DFT results

MACE-MPA-0 (machine-learned potential) predicts that La<sub>2</sub>Co<sub>3</sub>Ir<sub>3</sub>Rh<sub>4</sub> (space group Imm2, no. 44) has an average volume per atom of 17 Å^3/atom.

PBEsol+U predicts that a neutral vacancy on the silicon sublattice in YTiSi<sub>2</sub>O<sub>7</sub> (space group C2, no. 5) (33-atom cell) has a total spin magnetic moment of the cell of 1 μB and a highest spin moment of any atom of 0.581 μB.

r2SCAN+SOC predicts that Ca<sub>2</sub>PtAl<sub>3</sub> (space group R-3m, no. 166) has a density of states within about 0.4 eV of the Fermi energy of 0.413 states/eV per atom.

r²SCAN predicts that RuOsTe<sub>2</sub>Se<sub>2</sub> (space group C2, no. 5) has a density of 9.257 g cm⁻³, a mean nearest-neighbour distance of 2.542 Å, a lattice parameter a of 10.32 Å, a unit-cell parameter b of 7.865 Å, a c of 7.873 Å and a β (conventional cell) of 127.7 deg.

HISS predicts that RuIn2BiO8 (space group Cmmm) (remark: doubtful: a missing or small moment may come from starting with too little spin, or none) has a highest spin moment of any atom of 0.719 μB.

HSE06+D3(BJ) predicts that Sb2S2Se (space group R3m) has a calculated largest gap near E<sub>F</sub> of 0.656 eV and a calculated energy separation between the highest filled and lowest empty states of 0.656 eV. When Sb2S2Se (alloy, Pnma) is measured, the band gap is 1.42 eV (film, optical transmission).

GGA-PBEsol predicts that Ba<sub>2</sub>HgO<sub>2</sub>Br<sub>2</sub> (space group C2/m, no. 12) has a θ<sub>D</sub>^el of 179.4 K.

r2SCAN+SOC predicts that cadmium replacing tin in Ti<sub>5</sub>Sn<sub>3</sub> (space group P6<sub>3</sub>/mcm, no. 193) (1 in 12) (remark: doubtful: it includes the strain energy of another functional's geometry) has a substitutional energy of 1.4 eV.

BEEF-vdW gives the (110) CaZnTeO<sub>5</sub> surface (space group C2/c, no. 15) (10.1 Å film) (remark: doubtful: it includes the strain energy of another functional's geometry) a γ<sub>surf</sub> of 0.7 J/m².

HSE06 gives a neutral vacancy on the zinc sublattice in Cu<sub>2</sub>ZnSnO<sub>4</sub> (space group C2/m, no. 12) (32-atom cell) a calculated largest gap near E<sub>F</sub> of 0.957 eV, a calculated energy separation between the highest filled and lowest empty states of 0.000 eV, a total spin magnetic moment of the cell of 2 μB and a highest spin moment of any atom of 0.357 μB.

GGA-PBEsol gives Zr<sub>6</sub>CO<sub>2</sub> (space group P-31m, no. 162) an average volume per atom of 16 Å^3/atom.

HSE12 predicts that the (010) CsThS<sub>2</sub>F surface (space group P2<sub>1</sub>/m, no. 11) (4.2 Å film) has an electron affinity χ of 1.7 eV.